r2SCAN+rVV10 gives TlCu₇O₄ in P2/m a volume of 14 Å³ per atom.
MACE-MPA-0 (machine-learned potential) gives In4P3As in Amm2 (+1% uniaxial strain along [001]) a volume of 27 Å³ per atom.
PBE predicts that SnGeSi₄O₁₂ in C2 has a volume of 14 Å³ per atom.
SevenNet-l3i5 (machine-learned potential) gives Sr₂HfRuO₆ in P4/mmm (-3% biaxial strain in the (110) plane) a volume of 13 Å³ per atom.
LDA predicts that V₂Te₃ in R-3 has a volume of 22 Å³ per atom.
LDA gives buetschliite (K₂CaC₂O₆) (-1% biaxial strain in the (10-10) plane) a volume of 13 Å³ per atom. As measured, unstrained K2CaC2O6 (R-3m) has a volume of 13.80 Å³/atom (diffraction).
PBE gives LaFeS₃ in R3m a volume of 20 Å³ per atom.
LDA gives CsGe₃P₃ in Pmc2₁ a volume of 26 Å³ per atom.
LDA gives CrS₃ (chromium trisulfide) in Ama2 a volume of 21 Å³ per atom.
PBE predicts that cubic Ba2BiTaO6 in Fm-3m (+1.5% uniaxial strain along [001]) has a volume of 16 Å³ per atom.
PET-MAD-S 1.6 (machine-learned potential) predicts that Lu3InN4 in C2/m (C2/m order with 46% unlike pairs) has a volume of 13 Å³ per atom.
rev-vdW-DF2 predicts that SnMgTe₂ in P-6m2 (at 2 GPa) has a volume of 36 Å³ per atom.
PBE+D3(BJ) gives ReSSe in P-3m1 (-2% biaxial strain in the (0001) plane) a volume of 18 Å³ per atom.
PBEsol gives TiWRuCu in P4mm a volume of 14 Å³ per atom.
MACE-MPA-0 (machine-learned potential) predicts that SiO₂ (silicon dioxide) in C2 has a volume of 18 Å³ per atom. Experimentally, SiO2 (P3121) has a volume of 12.62 Å³/atom (diffraction).
PET-OMat-S+D3(BJ) (machine-learned potential) predicts that Ga₄Te₂SeS in P3m1 has a volume of 26 Å³ per atom.